- ZrTa2Nb3 in P4/mmm, #123: DFT (r2SCAN) unit cell dimension a 3.335 Å, c 10.15 Å, density 10.76 g/cm³, average nearest-neighbor distance ⟨d_NN⟩ 2.863 Å
- Li2PbGeSe4 in I-42m, #121: DFT-PBEsol Debye temperature Θ_D from the average sound velocity 209.0 K
- Zr3CN in R-3, #148: PBEsol+SOC average DOS within approximately ±0.2 eV of the Fermi level 0.742 states/eV per atom
- CuAg3Si2Se6 in P1: hybrid DFT (HSE06) unit cell dimension a 6.606 Å, b lattice parameter 7.047 Å, c 7.067 Å, density 5.292 g/cm³, average nearest-neighbor distance ⟨d_NN⟩ 2.367 Å, min. Se–1NN distance 2.222 Å
- AlSiP in R3m, #160, +0.75% biaxial strain in the (11-20) plane: PBEsol0 calculated bandgap energy 2.4 eV
- Au2Pd2SnSb in R3m, #160: hybrid DFT (HSE06) calculated bandgap energy 0.0 eV
- Nb2WTiC4 in Cm: PET-OMat-S (machine-learned potential) E_form -0.2 eV per atom
- MgScCu2 in Fm-3m, #225, +1% biaxial strain in the (111) plane: hybrid DFT (HSE06) (remark: without LO-TO splitting) highest Γ-point phonon frequency 267 cm-1
- La4Sb3As in Pm-3m: DFT (LDA) E_form -1.3 eV per atom
- wurtzite SiC, +2.4% shear strain between [11-20] and [1-100]: PET-OMAD-S (machine-learned potential) elastic strain energy 3.457 meV per atom, shear stress τ 4.469 GPa
- LiIrSSe in R3m: DFT-PBEsol average electron effective mass 0.29 mₑ
- ordered Hf0.5Zr0.25Ti0.25SSe in C2/m, #12: r²SCAN+D3(BJ) E_form -1.6 eV per atom
- Mg3BeO4 in P6_3mc, #186: DFT-PBEsol average electron effective mass 0.39 mₑ
- B3 BeS: GW (G₀W₀@r²SCAN) calculated bandgap energy 4.7 eV; vs experiment: band gap 5.5 eV
- TiMoS3Se in Cm: rVV10 average DOS within approximately ±0.2 eV of the Fermi level 0.615 states/eV per atom
- Co9NiIr2 in P-62m, #189: hybrid DFT (HSE06) (remark: doubtful: the run may have ended in a false, metastable or unconverged electronic or spin state) E_form -0.1 eV per atom
- V2TiSiC4 in P3m1, #156, +1.5% uniaxial strain along [0001]: hybrid DFT (HSE06) average DOS within approximately ±0.2 eV of the Fermi level 0.290 states/eV per atom, elastic strain energy 2.168 meV per atom, uniaxial stress (+ tensile, − compressive) 4.097 GPa
- PtPd3 in R-3m: DFT (LDA) average DOS within approximately ±0.2 eV of the Fermi level 2.099 states/eV per atom, mean Fermi speed 2.968 10⁵ m/s
- Bi2S3 in P2_1/m, #11, on the lattice of Bi2Se3: PBEsol+D3 calculated minimum direct band gap 1.215 eV; vs experiment: Bi2S3 (Pnma): smallest direct gap 1.7 eV (electrodeposited film)
- FePd in Fddd, #70: DFT (LDA) net spin moment 1.6 μ_B/atom; vs experiment: FePd (alloy, Fm-3m): saturation moment per atom 1.685 μB (magnetic induction)
- CaRhCoP2 in I-4m2, #119, +1.5% shear strain between [110] and [001]: DFT (r2SCAN) net spin moment 0.2 μ_B/atom
- Sn2HfSiO8 in Cmmm, #65: WC average electron effective mass 0.29 mₑ
- ordered In0.5Ga0.5N in P-4m2, #115, at 10 GPa: hybrid DFT (HSE06) calculated bandgap energy 1.6 eV; vs experiment: In0.5Ga0.5N (alloy, wurtzite, P63mc): band gap 1.75 eV (film, 295 K, optical absorption)
- YAgSe2 in P-3m1, #164: PET-OMat-S+D3(BJ) (machine-learned potential) bulk modulus B_0 67 GPa
- Pd4Sn in P2/m: HISS (remark: doubtful: it relaxed to a cell whose proportions differ from the given one's by over 8%) calculated bandgap energy 0.0 eV
- ordered Cd0.2Zn0.8Se0.6Te0.4 in R3m, #160: HISS calculated bandgap energy 1.2 eV
- MgMnNi4Au2N2 in I4/mmm, #139, -3% biaxial strain in the (100) plane: DFT (LDA) (remark: not the ground state) average DOS within approximately ±0.2 eV of the Fermi level 0.505 states/eV per atom, near-E_F spin polarization 2.20 %, maximum local spin moment 2.897 μB
- orthorhombic ZnAs, at 12 GPa: DFT (r2SCAN) lowest zone-center optical phonon frequency (negative if imaginary) 50.17 cm-1, directionally averaged lattice thermal conductivity κ_L at 300 K 4.984 W m-1 K-1, lattice thermal conductivity (κ_xx + κ_yy + κ_zz)/3 at 300 K with one isotope per element 5.020 W m-1 K-1; vs experiment: ZnAs (Pbca) at ambient pressure: thermal conductivity 2 W/(m K) (295 K, total conductivity measured at 2-400 K)
- ordered Mg0.25Cd0.75S0.5Se0.5 in Fmm2, #42: DFT (LDA) average electron effective mass 0.11 mₑ
- Ta3WAs4 in C2: DFT-PBEsol E_form -0.4 eV per atom
- HfTaGaC in P-3m1, #164: optB88-vdW average DOS within approximately ±0.2 eV of the Fermi level 0.294 states/eV per atom
- Pd4SnBi in F-43m, #216, on the lattice of Ag4SnBi: r²SCAN+SOC average DOS within approximately ±0.2 eV of the Fermi level 0.985 states/eV per atom